With PBEsol, we obtain for dihafnium nitride (space group P4_2/mnm, tetragonal) a mean atomic volume of 15.0 Å³ per atom.
Calculations on GdAgGe (space group P-62m) (+1.6% biaxial strain in the (0001) plane) with PET-OMat-S (machine-learned potential) yield a mean atomic volume of 21.9 Å³ per atom. Measurements on unstrained GdAgGe (P-62m) find a volume of 20.92 Å³/atom (diffraction).
Calculations on antiperovskite ZnCo3C (spins ferromagnetic) with PBEsol yield a mean atomic volume of 10.1 Å³ per atom.
With PET-MAD-S 1.6+D3(BJ) (machine-learned potential), we obtain for antimony triselenide (space group Pnma, orthorhombic) (-0.75% biaxial strain in the (100) plane) a mean atomic volume of 27.7 Å³ per atom. Experiment gives unstrained Sb2Se3 (Pnma) a volume of 26.92 Å³/atom (diffraction).
Calculations on Cu3Au-type NaPb3 with PBEsol yield a mean atomic volume of 28.4 Å³ per atom. As measured, it has a volume of 28.93 Å³/atom (diffraction).
With optB88-vdW, we obtain for cubic PTO a mean atomic volume of 12.6 Å³ per atom. In experiments on PbTiO3 (P4mm), the volume is 12.68 Å³/atom (298 K, diffraction).
With PET-OMAD-S (machine-learned potential), we obtain for Ba1 Hf2 O6 Sr1 (space group P4/mmm, tetragonal) (-0.5% biaxial strain in the (001) plane) a mean atomic volume of 13.9 Å³ per atom.
With PBE, we obtain for Hf3 N8 Si3 (space group Pm, monoclinic) a mean atomic volume of 13.4 Å³ per atom.
With PBEsol, we obtain for Cu1 Na1 O2 Zn1 (space group I4mm, tetragonal) (at 7.5 GPa) a mean atomic volume of 11.3 Å³ per atom.
With PBE+D3(BJ), we obtain for Nb1 S4 W1 (space group P-6m2, hexagonal) (+3% biaxial strain in the (0001) plane) a mean atomic volume of 19.0 Å³ per atom.
With PBE, we obtain for Mg2 Mn1 O6 Ti1 (space group P4/mmm, tetragonal) (remark: not the ground state) a mean atomic volume of 10.8 Å³ per atom.
With r²SCAN, we obtain for rock-salt rubidium fluoride a mean atomic volume of 22.4 Å³ per atom. Experiment gives it a volume of 22.43 Å³/atom (diffraction).
Calculations on Al2 Bi3 In2 P1 (space group Pmm2, orthorhombic) with PET-MAD-S 1.6 (machine-learned potential) yield a mean atomic volume of 31.7 Å³ per atom.
Calculations on Ba2 Bi2 Zn1 (space group Ibam, orthorhombic) (+1.5% biaxial strain in the (010) plane) with PBEsol+D3(BJ) yield a mean atomic volume of 35.5 Å³ per atom. As measured, unstrained Ba2 Bi2 Zn1 (Ibam) has a volume of 36.96 Å³/atom (200 K, diffraction).
Calculations on Pt (space group Fm-3m) with optB88-vdW yield a mean atomic volume of 15.8 Å³ per atom. In the lab, it shows a volume of 15.09 Å³/atom (diffraction).
Calculations on AlB4N5 (space group R3m) (+1% biaxial strain in the (10-10) plane) with GFN1-xTB (tight binding) yield a mean atomic volume of 7.0 Å³ per atom.